Computed values

compound & space group & observed & method & 300 K lattice thermal conductivity (LTC) along a from the Peierls–Boltzmann equation using HSE06 [W/mK] & bb component of the lattice thermal conductivity tensor at room temperature (BTE with HSE06 force constants) [W/mK] & lattice thermal cond. κ$_{latt}$ ∥ c (T = 300 K, HSE06, Boltzmann eq.) [W/mK] & thermal-conductivity-weighted median phonon mean free path at room temperature from HSE06 BTE calculations [nm] & direction-averaged LTC in the isotopically pure limit at room temperature (phonon BTE at the HSE06 level) [W/mK] & relative weight of the four-phonon channel in the scattering of phonons that carry heat, from HSE06-based Boltzmann transport at room temperature [%] \\
\hline
monoclinic ScOF & P21/c & - & HSE06 hybrid DFT & 5.82 & 7.30 & 8.63 & 8.8 & 7.31 & 7.6 \\
thortveitite-type Y$_{2}$Si$_{2}$O$_{7}$ & - & thermal conductivity = 5.4 W/(m K) (295 K) & HSE06 hybrid DFT & 11.56 & 7.30 & 9.38 & 47.1 & 9.43 & 13.7 \\
orthorhombic GaMg$_{2}$SbN$_{4}$ & Pmn2$_{1}$ & - & HSE06 hybrid DFT & 76.89 & 50.38 & 62.97 & 336.3 & 66.42 & 2.4 \\
monoclinic Al$_{2}$GaN$_{3}$ & Cm & - & HSE06 hybrid DFT & 110.36 & 155.00 & 116.25 & 616.4 & 134.58 & 1.9 \\
wollastonite-type CaGeO$_{3}$ & - & - & HSE06 hybrid DFT & 2.92 & 2.99 & 2.48 & 38.7 & 2.81 & 13.7 \\